Calculated properties

[GGA-PBEsol] LuZrNO2 (space group No. 51): volume = 13.6 Å³/atom
[GGA-PBEsol] rutile ZnF2: density = 4.938 g/cm³, mean distance to the nearest neighbour = 2.023 Å, lattice constant a = 4.711 Å, lattice constant c = 3.132 Å, mean distance from the Zn site to its 6 nearest neighbours = 2.035 Å [measured: density 4.84 g/cm³ (tetragonal), a = 4.7, c = 3.13 Å (rutile)]
[GGA-PBE] In3Ga2Sb3As2 (space group Imm2): density = 5.329 g/cm³, mean distance to the nearest neighbour = 2.701 Å, lattice constant a = 4.446 Å, lattice constant b = 4.456 Å, lattice constant c = 31.42 Å, mean distance from the Sb site to its 4 nearest neighbours = 2.764 Å
[r²SCAN] CoSO4 (space group No. 63), ferromagnetic (001) planes stacked antiferromagnetically: volume = 11.0 Å³/atom [measured: CoSO4 (Pnma): volume 11.45 Å³/atom (diffraction)]
[EAM (force field)] TaCuCo2 (space group No. 123) (remark: doubtful: it relaxed to a cell whose proportions differ from the given one's by over 8%): volume = 12.4 Å³/atom
[PET-OMat-S (machine-learned potential)] skutterudite RhSb3 (remark: without LO-TO splitting): highest zone-center phonon = 219 cm-1
[GGA-PBEsol] MoSeTe, sheet, +2.4% biaxial strain in its plane (remark: doubtful): electron affinity = 4.45 eV
[r²SCAN] In2PCl (space group R-3m): density of states within about 0.2 eV of the Fermi level = 0.354 states/eV per atom, mean Fermi velocity = 5.909 10⁵ m/s
[GGA-PBEsol] tetragonal PbTiO3 (space group No. 99), +0.8% uniaxial deformation along [110]: lowest optical phonon at the zone centre (negative if imaginary) = 82.15 cm⁻¹
[GGA-PBEsol] WV3O8 (space group No. 12): density of states within about 0.4 eV of the Fermi level = 0.539 states/eV per atom, spin polarisation near the Fermi level = 58.16 %, largest spin moment on one atom = 1.084 μB
[MACE-MPA-0 (machine-learned potential)] IrWO5 (space group Amm2), +0.8% biaxial strain in the (001) plane: volume = 13.8 Å³/atom
[LDA] CsHgAs3O6 (space group R3): theoretical smallest direct gap = 1.889 eV
[GGA-PBEsol] Sn3S5Se (space group No. 156), biaxial ε∥ = -1.5%, (0001) plane: electron effective mass = 0.35 m_e
[SevenNet-0 (machine-learned potential)] Zr2HfS6 (space group No. 164): lowest optical phonon at the zone centre (negative if imaginary) = 63.05 cm⁻¹
[GGA-PBE] ordered Sn0.5Si0.5O2 (space group No. 65): electron effective mass = 0.26 m_e
[GGA-PBEsol] Co2Ge (space group Pnma): lattice constant a = 4.960 Å, lattice constant b = 3.779 Å, lattice constant c = 7.148 Å, density = 9.443 g/cm³, mean distance to the nearest neighbour = 2.348 Å, shortest distance from Co to its first shell of neighbours = 2.331 Å [measured: a = 5.02, b = 3.82, c = 7.26 Å (orthorhombic Co2Si-type, XRD, on the paper's own axes); Co2Ge (hexagonal, P63/mmc): density 8.91 g/cm³]
[GGA-PBEsol] Sr2ZrGeO6 (space group Fm-3m): volume = 12.4 Å³/atom
[GGA-PBEsol] Ru8GeSi7 (space group R3), on the lattice of Co8GeSi7: theoretical smallest direct gap = 0.257 eV
[rev-vdW-DF2] GeSb2Se4, 2D slab, biaxial in-plane strain ε = -0.75%: theoretical smallest direct gap = 0.448 eV
[GGA-PBEsol] NiIn2SnO6 (space group No. 187), +3.6% biaxial strain in (0001), no Poisson relaxation: density of states within about 0.2 eV of the Fermi level = 0.156 states/eV per atom, mean in-plane stress, positive in tension = 11.18 GPa
[MACE-MPA-0 (machine-learned potential)] cubic perovskite KZnF3 (space group No. 221), -0.8% uniaxial deformation along [001]: energy relative to the unstrained cell = 0.257 meV/atom, uniaxial stress, positive in tension = -0.728 GPa
[vdW-DF-C09] Ga3AlN3Sb (space group P3m1): density of states within about 0.2 eV of the Fermi level = 0.167 states/eV per atom
[r²SCAN] ordered In0.75Ga0.25P (space group No. 38), shear strain of +3.38% between the [100] and [010] directions: energy relative to the unstrained cell = 2.213 meV/atom, shear stress = 0.866 GPa
[GGA-PBEsol] GeZrSi2O8 (space group Amm2), at 1.5 GPa: volume = 9.8 Å³/atom
[vdW-DF-cx] SbBN2 (space group P-6m2): volume = 12.3 Å³/atom
[GGA-PBE] Ga3Al3P4As2 (space group No. 25), +1% uniaxial deformation along [010]: lattice constant a = 3.950 Å, lattice constant b = 3.991 Å, lattice constant c = 16.64 Å, density = 3.568 g/cm³, mean distance to the nearest neighbour = 2.409 Å, shortest distance from Ga to its first shell of neighbours = 2.402 Å
[PW91] ordered Al0.25In0.75Sb (space group No. 8) (remark: doubtful: it includes the strain energy of another functional's geometry): formation energy = -0.14 eV/atom
[TPSS] cotunnite-type SrH2: theoretical band gap = 3.45 eV
[modified Tersoff (force field)] hexagonal diamond Si, biaxial ε∥ = -0.75%, (0001) plane: energy relative to the unstrained cell = 1.615 meV/atom, mean in-plane stress, positive in tension = -1.744 GPa
[LDA] ordered NaMg0.5Cd0.5 (space group No. 194): volume = 25.8 Å³/atom
[r²SCAN+rVV10] HfPb5C3Ge3 (space group No. 156): density of states within about 0.4 eV of the Fermi level = 0.448 states/eV per atom
[GGA-PBEsol] CdPbTe2 (space group No. 156): formation energy = -0.22 eV/atom